First-principles data

Pb2BiTaO6 in Amm2, -2.25% biaxial strain in the (001) plane by GGA-PBE -> me* 0.52 m0
Ta5N6 in P63/mcm, hexagonal, -0.8% [11-20] uniaxial strain by GGA-PBE -> strain-induced change in total energy 1.013 meV/atom, uniaxial tensile stress (negative in compression) -3.536 GPa
C in P43212, tetragonal by GGA-PBEsol -> volume 5.6 Å3/atom; vs lab value: C (Fd-3m): volume = 5.67 Å³/atom (323 K, diffraction)
Ti3Co2NiSi3 in Amm2, orthorhombic, -1.5% [100] uniaxial strain by GGA-PBEsol -> mean density of states in a window of roughly ±0.2 eV centred on EF 0.795 states/eV per atom, strain-induced change in total energy 2.016 meV/atom, uniaxial tensile stress (negative in compression) -2.904 GPa
Cs2CdSnBr2Cl4 in I4/mmm by r²SCAN -> theoretical min. direct gap 2.672 eV
LuYTi2O6 in P4/mmm, tetragonal by GGA-PBE -> volumetric mass density 6.542 g/cc, mean NN distance 2.092 Å, cell length a 5.470 Å, lattice parameter c 3.866 Å, ⟨d⟩ from the Ti site to its 6 NNs 1.934 Å
6H-SiC, under biaxial strain of +2% in the (0001) plane, other dimensions fixed by GFN1-xTB (tight binding) -> directional harmonic mean hole mass ⟨1/mh*⟩⁻¹ 0.878 m0, strain-induced change in total energy 14.11 meV/atom, avg. in-plane stress (+ = tension) 9.596 GPa; vs lab value: unstrained SiC (6H, P63mc): hole mass = 1 m_e (single overall value)
ScSb3Se3Te3 in Cm, monoclinic by PBE+D3(BJ) (remark: doubtful) -> directional harmonic mean hole mass ⟨1/mh*⟩⁻¹ 0.290 m0
YGaN2 in R-3m, rhombohedral by WC -> theoretical band-gap energy 1.49 eV
Li3BiTe4 in I-42m by PET-OMAD-S (machine-learned potential) -> volume 31.6 Å3/atom
W2Mo2SeS7 in Cm, monoclinic by HSEsol -> theoretical band-gap energy 1.26 eV
Li2Ga in P-62m, hexagonal by LDA (remark: doubtful) -> mean density of states in a window of roughly ±0.2 eV centred on EF 0.287 states/eV per atom
CuSe in Fm-3m, cubic by GGA-PBE (remark: doubtful: it includes the strain energy of another functional's geometry) -> E − E(P63/mmc) 56.42 meV/atom
Mg2CdO3 in Immm by HSE06@PBE -> theoretical band-gap energy 3.22 eV
HfGeO4 in P-4m2, tetragonal by GGA-PBE -> minimum optical phonon frequency ω_min at the Γ point (imaginary modes negative) 30.61 1/cm
TaW3 in R-3m, rhombohedral by EAM (force field) (remark: doubtful: it relaxed to a cell whose proportions differ from the given one's by over 8%) -> minimum optical phonon frequency ω_min at the Γ point (imaginary modes negative) 54.93 1/cm
TlCu2Br3 in Cmcm, orthorhombic, in the CsCu2Br3 lattice by r²SCAN -> mean NN distance 2.618 Å, ⟨d⟩ from the Tl site to its 8 NNs 3.634 Å
SiSn in Pmma, -2.4% biaxial strain in the (001) plane, other dimensions held by PBE0 -> theoretical band-gap energy 0.00 eV
Sr3La3Ga2O10 in Fmm2, orthorhombic by MACE-MPA-0 (machine-learned potential) -> ΔHf -2.85 eV per atom
NiAs-type CrTe, -2% equibiaxial strain in (0001) by LDA -> magnetic moment 1.71 μB/atom; vs lab value: unstrained CrTe (P63/mmc): saturation moment per atom = 1.2 μB
Mn2Se3 in R-3, rhombohedral by AM05 (remark: doubtful: it includes the strain energy of another functional's geometry) -> ΔHf -0.39 eV per atom
ZnCrF5 in C2/c, monoclinic by PBE+U -> ΔHf -2.82 eV per atom
HfZrSe4, sheet, +3% biaxial strain in its plane by PET-OMAD-S (machine-learned potential) -> strain-induced change in total energy 14.82 meV/atom, mean in-plane stress (σxx + σyy)/2 (negative in compression) 1.897 N/m
NbAs in P-6m2 by r²SCAN -> bulk modulus B0 168 GPa; vs lab value: NbAs (tetragonal, I41md): bulk modulus = 179.6 GPa (powder, 300 K, high-pressure XRD)